We ran rev-vdW-DF2 on TlCuSe2 (I-42d) and found that its volume per atom is 26.1 A^3/atom. Experiment gives it a volume of 24.81 Å³/atom (diffraction).

We ran r2SCAN+rVV10, at 300 K with vibrations on zincblende AsIn and found that its volume per atom is 28.3 A^3/atom. In the lab, it shows a volume of 27.79 Å³/atom (diffraction).

When bixbyite O3Sc2 is calculated with rVV10, the volume per atom is 12.2 A^3/atom. Experiment gives it a volume of 11.92 Å³/atom (diffraction).

We ran B3LYP on PrLuSe3 (praseodymium lutetium selenide) (Cmcm) and found that its volume per atom is 27.6 A^3/atom. Measurements on PrLuSe3 (Cmcm) find a volume of 25.67 Å³/atom (193 K, diffraction).